When tetragonal Ta2MoPd9 [#123] is calculated with SevenNet-l3i5 (machine-learned potential) (remark: without LO-TO splitting), the ω_max(Γ) is 190 1/cm. We ran r²SCAN on tetragonal V5RhCd2 [#115] (cell parameters taken from V5RhGa2) and found that its nearest-neighbor distance averaged over all atoms is 2.433 angstrom and its average distance from the Cd site to its 12 nearest neighbors is 2.655 angstrom. We ran LDA on rhombohedral PuCo3 [#166] (under biaxial strain of +1% in the (0001) plane) (remark: doubtful) and found that its calculated energy band gap is 0.0 eV. We ran PBEsol+DMFT on rhombohedral Ni3Se4 [#166] and found that its largest paramagnetic-state d-shell local moment at long times is 0.069 μ_B, its maximum short-time (τ = 0) d-shell moment is 1.085 μ_B and its quasiparticle mass enhancement is 1.231. We ran MS0 on monoclinic HgCN2 [#14] and found that its calculated energy band gap is 2.1 eV. We ran r²SCAN on orthorhombic VIrRhCo [#47] (external pressure of 8 GPa) and found that its electronic DOS in a window of about ±0.2 eV centered on the Fermi energy is 0.511 states/eV per atom and its mean Fermi speed is 4.589 10⁵ m/s. When CePtSi [P63/mmc] (on the lattice of CeNiSi) is calculated with PBEsol, the C33 is 181.4 GPa, the C44 is 57.84 GPa, the Poisson's ratio (Hill) is 0.369, the aggregate compressional wave velocity VP is 4.882 km/s, the polycrystalline transverse sound velocity is 2.226 km/s and the θD from elastic constants is 284.9 K. When orthorhombic Co5Ni7 [#65] is calculated with MACE-MPA-0 (machine-learned potential), the Hill-averaged shear modulus GH is 110.1 GPa, the VRH Young's modulus is 282.3 GPa, the Poisson's ratio (Hill) is 0.282, the aggregate compressional wave velocity VP is 6.384 km/s, the polycrystalline transverse sound velocity is 3.515 km/s and the θD from elastic constants is 525.1 K. We ran PBEsol on rhombohedral Sc3GaO6 [#146] and found that its mean atomic volume is 11 Å^3/atom. When cubic Ni6InO8 [#225] is calculated with MACE-MPA-0 (machine-learned potential), the Hill-averaged shear modulus GH is 23.98 GPa, the VRH Young's modulus is 65.82 GPa, the C11 is 120.7 GPa, the C12 is 68.74 GPa, the C44 is 22.73 GPa and the Poisson's ratio (Hill) is 0.372. We ran r2SCAN+rVV10 on orthorhombic Nb3W2Mo3 [#71] and found that its mean atomic volume is 16 Å^3/atom. When orthorhombic RbAu2PSe4 [#23] is calculated with r²SCAN (remark: doubtful: two programs disagree under PBEsol), the calculated energy band gap is 1.4 eV. When orthorhombic RuCu2Al4 [#65] is calculated with HSEsol, the electronic DOS in a window of about ±0.2 eV centered on the Fermi energy is 0.216 states/eV per atom, the Poisson's ratio (Hill) is 0.237, the aggregate compressional wave velocity VP is 6.892 km/s, the polycrystalline transverse sound velocity is 4.046 km/s and the θD from elastic constants is 552.9 K. We ran HSE06 on CuGeBi2 [I-42d] (remark: doubtful: it includes the strain energy of another functional's geometry) and found that its formation energy per atom is 0.2 eV atom⁻¹. We ran r²SCAN on tetragonal HfRhCuZn [#119] (cell parameters taken from HfRhPtZn) and found that its nearest-neighbor distance averaged over all atoms is 2.748 angstrom and its average distance from the Cu site to its 12 nearest neighbors is 2.809 angstrom. We ran PBEsol on hexagonal TiNiGe [#189] (under biaxial strain of -0.8% in the (10-10) plane) and found that its mean atomic volume is 13 Å^3/atom. When orthorhombic Ga4BPAs4 [#44] (under biaxial strain of -1% in the (100) plane) is calculated with PET-OMAD-S (machine-learned potential), the strain-induced change in total energy is 2.176 meV/atom and the avg. in-plane stress (+ = tension) is -1.723 GPa. We ran LDA on triclinic C36H30N4 [#2] (remark: doubtful: the cell isn't fully relaxed) and found that its mean atomic volume is 9 Å^3/atom. When it is measured, the volume is 10.29 Å³/atom (296 K, diffraction). When monoclinic BaS6 [#15] is calculated with r²SCAN, the formation energy per atom is -0.7 eV atom⁻¹. When tetragonal Pb3Hg2S3Te2 [#119] is calculated with PBEsol, the mean atomic volume is 35 Å^3/atom. When monoclinic HfPt3Si4 [#6] is calculated with PBEsol, the average Pt-site bond length (first coordination sphere) is 2.564 angstrom. When cubic Au7Ge [#225] is calculated with PET-OMAD-S (machine-learned potential) (remark: without LO-TO splitting), the ω_max(Γ) is 150 1/cm. When monoclinic Sn6S5 [#12] is calculated with r²SCAN, the mean atomic volume is 25 Å^3/atom. We ran PBEsol on Al7P2BiSb4 [R3m] and found that its mean atomic volume is 27 Å^3/atom.